Calculated properties

1. chalcopyrite copper gallium disulfide, uniaxial strain ε = -3% along [110]: HSE06 hybrid DFT calculated direct band gap 2.260 eV, strain-induced change in total energy 5.655 meV/atom, σ_uniaxial (tensile > 0) -3.050 GPa [expt.: unstrained CuGaS2 (I-42d): band gap 2.5 eV (10 K, free-exciton photoluminescence)]
2. C2H8MgN2O4S2 (P21/c, #14), pressurized to 2 GPa: PBEsol+D3(BJ) calculated direct band gap 4.181 eV
3. CsLuCl2Br2 (R3m), at 0.5 GPa: HSE06@PBE calculated direct band gap 5.902 eV
4. GaAl6NP6 (Cm, #8): HSE06 hybrid DFT calculated direct band gap 1.882 eV
5. sodium metagallate (P63/mmc, #194), fixed CuGaO2 cell: HSE06 hybrid DFT calculated direct band gap 3.680 eV
6. Bi3SbSe2Te4 (Pm, #6), +2% (010) biaxial strain, out-of-plane dimension fixed: evGW0@r2SCAN calculated direct band gap 0.714 eV
7. Pb3ZnS4 (Pmn21, #31): r2SCAN meta-GGA calculated direct band gap 1.321 eV
8. Ga3Al2As5 (I-4m2), +1.5% uniaxial strain along [100]: r2SCAN meta-GGA calculated direct band gap 1.344 eV [expt.: Al0.40Ga0.60As (alloy, F-43m): band gap 1.92 eV (film, 296 K, band-edge photoluminescence peak energy, composition by AES)]
9. LaSeO (Cmce, #64), fixed LaSO cell: HSE06 hybrid DFT calculated direct band gap 2.378 eV, 50th-percentile optical transition energy 6.650 eV
10. MgHg2ZnTe4 (R3m, #160): HSE06 hybrid DFT calculated direct band gap 0.797 eV
11. MgZn3S3Te (P3m1, #156), shear strain of +2.25% between the [0001] and [1-100] directions: HSE06 hybrid DFT calculated direct band gap 1.322 eV
12. MgZn7Se8 (I-42m, #121): r2SCAN meta-GGA calculated direct band gap 2.020 eV
13. Cs3Rb2CuBiSb (R3m): HSE06 hybrid DFT calculated direct band gap 1.488 eV
14. CdTe (P-3m1): DSH (remark: doubtful: the step to a band edge, which was taken from another method's bands, may not hold here) calculated direct band gap 1.742 eV [expt.: CdTe (F-43m): band gap 1.45 eV (298 K)]
15. β-boric oxide: MVS calculated direct band gap 10.06 eV
16. C5FeO5 (C2/c), at 1.5 GPa: LAK calculated direct band gap 3.799 eV
17. gold trichloride (P21/c, #14), pressurized to 8 GPa: GW (G₀W₀@r2SCAN) calculated direct band gap 2.619 eV
18. Mg4SiGe3P2As6 (P1), -0.75% uniaxial strain along [001]: HSE06 hybrid DFT calculated direct band gap 1.949 eV
19. SrSc2HfO6 (R-3, #148): evGW0@PBEsol calculated direct band gap 6.979 eV
20. cubic perovskite BZO: HSE06 hybrid DFT calculated direct band gap 5.017 eV [expt.: smallest direct gap 4.89 eV (cubic perovskite, UV-visible transmittance)]
21. C14H4Se12 (P-1): HSE06+D3(BJ) calculated direct band gap 1.791 eV
22. SrLiP (P63/mmc, #194): DD-RSH-CAM calculated direct band gap 2.209 eV
23. Sr2SnI6 (R-3m), at 3 GPa: HSE06+D3 calculated direct band gap 2.568 eV
24. Ca2B2SiO7 (P-421m, #113), +2% strain along [100], no Poisson relaxation: HSE06 hybrid DFT calculated direct band gap 7.644 eV